Relaxed structures from a DFT study of interstitial Mn in InP (F-43m)

They can include metastable forms and reference structures, such as a clean host or a free molecule. Learned potentials proposed many of the starting structures, and made any amorphous part.

A periodic cell (In27MnP27, atomic moments summing to 3.1 μB), relaxed in r2SCAN+rVV10 with forces of up to 0.13 eV/Å left:
55
Lattice="-8.8286 0 8.8286 0 8.8286 8.8286 -8.8286 8.8286 0" pbc="T T T"
In -2.859 0.085 2.85
P -4.39 4.383 4.394
P -7.34 7.323 4.392
P -10.228 10.321 4.392
In -5.824 0.067 5.836
In -5.861 5.862 5.863
In -8.846 8.771 5.856
In -5.907 11.523 5.892
In -11.737 11.753 5.86
In -8.886 14.674 5.917
P -7.328 4.39 7.337
P -10.297 7.289 7.334
P -4.388 7.321 7.344
P -7.385 10.172 7.4
P -13.194 10.29 7.358
P -10.294 13.193 7.384
In -8.786 0.049 8.771
In -8.79 5.871 8.818
In -11.748 8.781 8.803
In -8.821 11.715 8.83
In -14.671 11.769 8.809
In -11.738 14.704 8.82
In -5.856 8.755 8.856
In -5.916 14.693 8.857
P -4.399 10.321 10.23
P -10.244 16.195 10.244
P -10.283 4.398 10.265
P -13.226 7.316 10.272
P -7.296 7.267 10.337
P -10.278 10.228 10.302
P -16.138 10.303 10.286
P -13.179 13.208 10.277
P -7.366 13.206 10.287
In -8.764 2.993 11.744
In -11.751 5.857 11.746
In -14.704 8.785 11.735
In -5.862 11.757 11.741
In -8.816 14.708 11.735
In -8.784 8.767 11.761
In -11.749 11.729 11.76
In -14.582 14.659 11.781
P -10.278 7.314 13.226
P -13.21 10.221 13.205
P -7.346 10.289 13.206
P -10.27 13.216 13.193
P -13.15 16.282 13.197
P -16.135 13.192 13.378
Mn -14.594 14.524 14.546
In -11.732 14.693 14.62
In -11.742 8.787 14.699
In -8.805 11.769 14.681
P -10.299 10.31 16.135
P -13.372 13.231 16.072
P -16.137 16.168 16.122
In -11.781 11.829 17.574

A periodic cell (In27MnP27, charge +3, net moment 2 μB), relaxed in HSE06:
55
Lattice="-8.8286 0 8.8286 0 8.8286 8.8286 -8.8286 8.8286 0" pbc="T T T"
In -0.041 0.055 0.042
In -2.921 2.937 0.026
In -5.888 5.895 0.131
In -2.905 0.054 2.905
In -0.025 2.935 2.921
In -5.882 2.956 2.955
In -8.82 5.89 2.957
In -2.961 5.88 2.959
In -5.893 8.817 2.963
P -4.421 4.404 4.422
P -7.356 7.34 4.421
P -10.291 10.296 4.44
In -5.886 0.136 5.889
In -8.822 2.956 5.894
In -2.956 2.957 5.883
In -11.644 5.896 5.89
In -5.887 5.887 5.888
In -0.153 5.894 5.892
In -8.814 8.818 5.882
In -2.956 8.818 5.897
In -5.885 11.636 5.893
P -7.353 4.405 7.353
P -4.417 7.341 7.357
P -10.279 7.37 7.382
P -13.224 10.309 7.382
P -7.375 10.269 7.384
P -10.322 13.211 7.384
In -5.894 2.957 8.819
In -8.818 5.878 8.815
In -2.954 5.898 8.823
In -11.768 8.835 8.837
In -5.876 8.818 8.82
In -8.831 11.769 8.837
P -10.299 4.431 10.307
P -13.224 7.369 10.325
P -7.386 7.372 10.279
P -16.163 10.295 10.314
P -10.303 10.294 10.299
P -4.434 10.297 10.297
P -13.222 13.211 10.283
P -7.372 13.217 10.319
P -10.297 16.16 10.306
In -5.884 5.895 11.623
In -8.839 8.842 11.765
In -11.767 11.768 11.772
P -10.323 7.372 13.219
P -13.222 10.272 13.23
P -7.379 10.307 13.226
P -10.287 13.216 13.232
P -16.132 13.279 13.301
P -13.27 16.136 13.267
Mn -14.73 14.741 14.703
P -10.308 10.296 16.169
P -13.279 13.258 16.152
P -16.167 16.136 16.161

A periodic cell (In27MnP27, charge +3, net moment 2 μB), relaxed in DD-RSH-CAM:
55
Lattice="-8.8286 0 8.8286 0 8.8286 8.8286 -8.8286 8.8286 0" pbc="T T T"
In -0.038 0.05 0.04
In -2.917 2.93 0.03
In -5.891 5.896 0.136
In -2.908 0.05 2.908
In -0.025 2.931 2.922
In -5.883 2.958 2.954
In -8.823 5.893 2.953
In -2.96 5.88 2.959
In -5.896 8.82 2.961
P -4.42 4.404 4.422
P -7.356 7.338 4.421
P -10.293 10.297 4.438
In -5.887 0.142 5.889
In -8.823 2.957 5.893
In -2.954 2.957 5.884
In -11.639 5.896 5.886
In -5.887 5.887 5.888
In -0.151 5.894 5.893
In -8.816 8.82 5.88
In -2.956 8.821 5.9
In -5.886 11.632 5.891
P -7.353 4.404 7.354
P -4.417 7.339 7.358
P -10.277 7.37 7.383
P -13.221 10.312 7.384
P -7.377 10.266 7.384
P -10.322 13.212 7.385
In -5.892 2.957 8.822
In -8.818 5.879 8.816
In -2.951 5.897 8.826
In -11.768 8.836 8.837
In -5.875 8.82 8.82
In -8.833 11.769 8.837
P -10.299 4.428 10.307
P -13.223 7.37 10.327
P -7.385 7.373 10.277
P -16.166 10.296 10.312
P -10.303 10.291 10.299
P -4.434 10.298 10.298
P -13.22 13.211 10.283
P -7.376 13.216 10.319
P -10.298 16.166 10.305
In -5.883 5.895 11.624
In -8.838 8.841 11.766
In -11.768 11.767 11.77
P -10.326 7.372 13.22
P -13.222 10.268 13.228
P -7.381 10.311 13.223
P -10.286 13.215 13.228
P -16.153 13.261 13.28
P -13.256 16.159 13.254
Mn -14.726 14.733 14.707
P -10.306 10.296 16.17
P -13.266 13.246 16.166
P -16.18 16.159 16.175

A periodic cell (In27MnP27, charge -3, net moment 4 μB), relaxed in DD-RSH-CAM with forces of up to 0.13 eV/Å left:
55
Lattice="-8.8286 0 8.8286 0 8.8286 8.8286 -8.8286 8.8286 0" pbc="T T T"
In -2.89 0.101 2.888
In -8.782 5.917 2.923
P -4.403 4.418 4.395
P -7.339 7.416 4.371
P -10.241 10.345 4.384
In -5.876 5.939 5.844
In -2.926 2.946 5.868
In -0.033 5.873 5.897
In -8.831 8.833 5.877
In -6.972 12.576 6.951
P -7.346 4.436 7.308
P -10.261 7.31 7.317
P -4.397 7.424 7.301
P -13.213 10.263 7.317
P -10.285 13.179 7.377
P -7.446 10.135 7.498
In -11.763 3.022 8.74
In -5.846 2.951 8.737
In -2.886 5.94 8.69
In -8.79 0.048 8.794
In -11.775 8.751 8.775
In -5.936 14.632 8.812
In -8.755 5.925 8.855
In -5.88 8.762 8.896
In -8.949 11.626 8.977
P -13.074 13.19 10.049
P -13.284 7.33 10.249
P -4.386 10.351 10.229
P -10.27 16.22 10.25
P -10.286 4.44 10.279
P -16.161 10.358 10.261
P -7.415 13.195 10.335
P -7.177 7.19 10.429
P -10.337 10.098 10.38
In -11.776 5.913 11.738
In -14.677 8.871 11.717
In -11.772 11.733 11.698
In -5.88 11.772 11.748
In -8.768 3.019 11.772
In -8.72 8.711 11.786
In -14.338 14.511 11.822
P -10.226 13.214 13.114
P -10.304 7.354 13.248
P -13.257 10.301 13.202
P -7.323 10.272 13.229
P -16.191 13.303 13.223
P -13.127 16.314 13.203
Mn -13.789 12.586 13.797
In -11.763 8.906 14.645
In -8.808 11.796 14.641
In -11.676 14.699 14.564
In -14.674 17.646 14.683
P -10.274 10.335 16.147
P -13.151 13.34 16.108
P -16.18 16.223 16.165

A periodic cell (In27MnP27, charge +4, net moment 1 μB), relaxed in DD-RSH-CAM with forces of up to 0.13 eV/Å left:
55
Lattice="-8.8286 0 8.8286 0 8.8286 8.8286 -8.8286 8.8286 0" pbc="T T T"
In -0.045 0.051 0.042
In -2.922 2.932 0.029
In -5.889 5.896 0.146
In -2.902 0.056 2.893
In -0.039 2.921 2.909
In -5.885 2.958 2.956
In -8.82 5.895 2.954
In -2.96 5.882 2.964
In -5.894 8.822 2.96
P -4.42 4.404 4.426
P -7.352 7.34 4.423
P -10.298 10.293 4.441
In -5.888 0.147 5.882
In -8.825 2.957 5.896
In -2.954 2.954 5.886
In -11.629 5.896 5.881
In -5.888 5.888 5.894
In -0.145 5.89 5.885
In -8.818 8.821 5.881
In -2.953 8.821 5.901
In -5.883 11.625 5.887
P -7.353 4.404 7.358
P -4.415 7.34 7.359
P -10.277 7.372 7.383
P -13.221 10.308 7.388
P -7.374 10.267 7.38
P -10.317 13.211 7.383
In -5.895 2.954 8.825
In -8.82 5.881 8.82
In -2.952 5.892 8.822
In -11.763 8.839 8.843
In -5.878 8.82 8.821
In -8.829 11.77 8.834
P -10.305 4.436 10.303
P -13.218 7.373 10.328
P -7.383 7.372 10.278
P -16.166 10.293 10.312
P -10.298 10.3 10.301
P -4.439 10.3 10.297
P -13.221 13.211 10.285
P -7.377 13.213 10.323
P -10.3 16.156 10.306
In -5.887 5.894 11.626
In -8.841 8.84 11.764
In -11.768 11.77 11.772
P -10.323 7.373 13.222
P -13.217 10.265 13.225
P -7.386 10.313 13.222
P -10.278 13.213 13.225
P -16.155 13.249 13.276
P -13.258 16.157 13.263
Mn -14.725 14.73 14.71
P -10.308 10.299 16.173
P -13.277 13.263 16.153
P -16.173 16.158 16.179

A periodic cell (In27MnP27, charge +1, net moment 6 μB), relaxed in DD-RSH-CAM with forces of up to 0.16 eV/Å left:
55
Lattice="-8.8286 0 8.8286 0 8.8286 8.8286 -8.8286 8.8286 0" pbc="T T T"
In -0.036 0.018 0.043
In -2.921 2.916 0.028
In -5.905 5.902 0.124
In -2.903 0.018 2.914
In -0.026 2.912 2.921
In -8.838 5.905 2.938
In -5.912 8.832 2.943
In -5.878 2.945 2.952
In -2.953 5.88 2.955
P -4.417 4.413 4.422
P -7.359 7.349 4.416
P -10.305 10.305 4.418
In -5.889 0.083 5.887
In -8.825 2.944 5.899
In -2.947 2.943 5.879
In -11.65 5.901 5.871
In -5.888 5.888 5.888
In -0.115 5.893 5.898
In -8.833 8.832 5.863
In -2.941 8.825 5.912
In -5.891 11.636 5.884
P -7.354 4.412 7.359
P -4.413 7.345 7.362
P -10.281 7.377 7.377
P -13.234 10.31 7.368
P -7.374 10.266 7.38
P -10.325 13.223 7.377
In -5.895 2.943 8.827
In -8.821 5.881 8.822
In -2.938 5.901 8.838
In -11.773 8.84 8.83
In -5.865 8.825 8.834
In -8.832 11.773 8.829
P -10.3 4.431 10.303
P -13.227 7.377 10.323
P -7.374 7.372 10.287
P -16.185 10.305 10.298
P -10.301 10.303 10.303
P -4.419 10.302 10.309
P -13.228 13.223 10.281
P -7.377 13.222 10.327
P -10.303 16.191 10.302
In -5.878 5.894 11.662
In -8.833 8.837 11.773
In -11.775 11.773 11.773
P -10.318 7.372 13.231
P -13.224 10.266 13.23
P -7.37 10.31 13.235
P -16.185 13.244 13.249
P -10.276 13.22 13.227
P -13.25 16.18 13.246
Mn -14.709 14.693 14.724
P -10.298 10.303 16.188
P -13.25 13.249 16.183
P -16.187 16.18 16.184
